With HSE06 with spin-orbit coupling, we obtain for NaSb (P2$_1$/c) (structure from r2SCAN with the rVV10 vdW correction) a theoretical E$_{gap}$ of 0.9 eV. In experiments on NaSb (P21/c), the band gap is 0.8 eV (monoclinic, approximate). Calculations on CsPbI$_2$Br (Pnma) with r2SCANh yield a theoretical E$_{gap}$ of 2.6 eV. Calculations on delta-CsPbI3 (Pnma) (on the r2SCAN+rVV10 structure) with HISS yield a theoretical E$_{gap}$ of 3.4 eV. Calculations on cubic perovskite KMgF$_3$ with rVV10 yield a theoretical E$_{gap}$ of 6.9 eV. Calculations on Na2Ga2GeS6 (Fdd2) (on the r2SCAN structure) with HISS yield a theoretical E$_{gap}$ of 4.4 eV. In the lab, Na2Ga2GeS6 (Fdd2) shows a band gap of 3.29 eV (orthorhombic). Calculations on Ba$_2$YInTe$_5$ (Cmc2$_1$) with PBE+D3 yield a theoretical E$_{gap}$ of 0.7 eV. Experiment gives it a band gap of 1.36 eV (powder, diffuse reflectance). With revPBE+D3, we obtain for Ba$_3$Cr$_2$O$_8$ (R$\bar{3}$m) a theoretical E$_{gap}$ of 0.0 eV. With optB88-vdW, we obtain for rock-salt NiO a theoretical E$_{gap}$ of 0.9 eV. Experimentally, it has a band gap of 3.8 eV (rocksalt, reflectance). With PBE, we obtain for CrF$_2$ (P2$_1$/c) a theoretical E$_{gap}$ of 1.5 eV. Calculations on olivine-type LiNiPO$_4$ with PBE0 yield a theoretical E$_{gap}$ of 6.3 eV. When it is measured, the optical gap is 5.1 eV (powder, main absorption edge in diffuse reflectance). With LAK, we obtain for reedmergnerite (NaSi$_3$BO$_8$) a theoretical E$_{gap}$ of 6.0 eV. With vdW-DF-cx, we obtain for rock-salt YbS (Fm-3m) a theoretical E$_{gap}$ of 0.0 eV. As measured, it has an optical gap of 0.98 eV (optical spectroscopy). With G₀W₀@HSE06, we obtain for chalcopyrite CdSiP$_2$ (at the r²SCAN equilibrium geometry) a theoretical E$_{gap}$ of 2.3 eV. In experiments on CdSiP2 (I-42d), the band gap is 2.2 eV. Calculations on LiBaB$_9$O$_{15}$ (R$\bar{3}$c) (at the r²SCAN equilibrium geometry) with evGW0 yield a theoretical E$_{gap}$ of 9.4 eV. With r2SCAN0, we obtain for NaBO$_2$ (R$\bar{3}$c) a theoretical E$_{gap}$ of 7.2 eV. Calculations on AgPd(IO$_3$)$_3$ (P$\bar{1}$) (at the r²SCAN equilibrium geometry) with r2SCAN with spin-orbit coupling yield a theoretical E$_{gap}$ of 1.8 eV. With r2SCAN0, we obtain for scheelite-type NaIO$_4$ a theoretical E$_{gap}$ of 5.3 eV. With G₀W₀@r2SCAN, we obtain for CsCdAuS$_2$ (Cmme) (structure from r2SCAN with the rVV10 vdW correction) a theoretical E$_{gap}$ of 3.6 eV. In experiments on CsCdAuS2 (orthorhombic), the band gap is 3.06 eV. Calculations on BaPd(IO$_3$)$_4$ (P1) with B3LYP yield a theoretical E$_{gap}$ of 4.1 eV. As measured, it has a band gap of 1.97 eV (UV-vis diffuse reflectance). With LAK, we obtain for DyNiSb (F$\bar{4}$3m) (remark: 4f levels left out) a theoretical E$_{gap}$ of 0.5 eV. As measured, it has a band gap of 0.13 eV (quoted experiment). Calculations on foordite SnNb$_2$O$_6$ with r2SCAN yield a theoretical E$_{gap}$ of 1.9 eV. When it is measured, the optical gap is 2.3 eV (powder, diffuse reflectance). With HSE06+D3, we obtain for monoclinic Nd$_2$Ti$_2$O$_7$ (P2$_1$) (remark: 4f levels left out) a theoretical E$_{gap}$ of 4.6 eV. With LC-ωPBE, we obtain for orthorhombic BiTaO$_4$ (at the r²SCAN equilibrium geometry) a theoretical E$_{gap}$ of 9.6 eV. In experiments on BiTaO4 (P-1), the band gap is 3.06 eV (powder, UV-vis diffuse reflectance). With HSE06, we obtain for BaY2ZnO5 (Pnma) a theoretical E$_{gap}$ of 4.8 eV. With B3LYP, we obtain for Y-211 (BaY$_2$CuO$_5$) a theoretical E$_{gap}$ of 3.7 eV. Calculations on phenacite-type Zn$_2$GeO$_4$ (at the r²SCAN equilibrium geometry) with G₀W₀@PBE yield a theoretical E$_{gap}$ of 4.6 eV. Experimentally, it has a band gap of 4.68 eV. Calculations on PbO (P4/nmm) with HSE06 yield a theoretical E$_{gap}$ of 2.6 eV. Measurements on it find a band gap of 1.96 eV (α, direct). With PBE0, we obtain for Cr$_2$SiO$_4$ (Fddd) a theoretical E$_{gap}$ of 4.7 eV. With HSE06, we obtain for demicheleite-(Cl) (BiSCl) (Pnma) a theoretical E$_{gap}$ of 2.8 eV. In experiments on it, the band gap is 1.89 eV (experimental value quoted from Springer Materials). With LC-ωPBE, we obtain for zincite (ZnO) (at the r²SCAN equilibrium geometry) a theoretical E$_{gap}$ of 7.7 eV. As measured, it has a band gap of 3.44 eV (wurtzite, single crystal, 10 K, photoluminescence). With revPBE, we obtain for RbAg2SbS4 (P3221) (remark: it relaxed far from the starting structure) a theoretical E$_{gap}$ of 1.0 eV. With HSE06, we obtain for K$_2$Mn(SO$_4$)$_2$·2H$_2$O (P$\bar{1}$) (using the r2SCAN+U-optimized structure) a theoretical E$_{gap}$ of 5.9 eV.